DFT-r2SCAN gives monoclinic Nb3AgO8 [C2/c] an incompressibility of 124 GPa.
r²SCAN+rVV10 gives triclinic BeHgO2 [P1] an incompressibility of 76 GPa.
DFT-r2SCAN gives triclinic RhCu8La7O16 [P-1] an incompressibility of 84 GPa.
r²SCAN+rVV10 gives C12F10 [Fdd2] an incompressibility of 14 GPa.
DFT-r2SCAN predicts that orthorhombic Ir6Cs3Ge5Si [Imm2] has an incompressibility of 45 GPa.
r²SCAN+rVV10 predicts that KZnHTe [P63mc] has an incompressibility of 29 GPa.
DFT-r2SCAN predicts that cubic Ru15NbTi16 [Fm-3m] has an incompressibility of 223 GPa.
DFT-PBEsol gives hexagonal AlSc3 [P6_3/mmc] an incompressibility of 68 GPa.
DFT-r2SCAN gives cubic Ni2TiMg3 [Fd-3m] an incompressibility of 86 GPa.
DFT-r2SCAN gives Ti8GaC4 [I4/m] an incompressibility of 153 GPa.
r²SCAN+U+rVV10 gives cubic copper(I) perrhenate [Fd-3m] an incompressibility of 83 GPa. In experiments on CuReO4 (I41cd), the bulk modulus is 26 GPa (295 K, synchrotron X-ray diffraction in a diamond anvil cell with helium).
r²SCAN+rVV10 predicts that monoclinic AlGa2Cs3Te6 [C2/c] has an incompressibility of 14 GPa.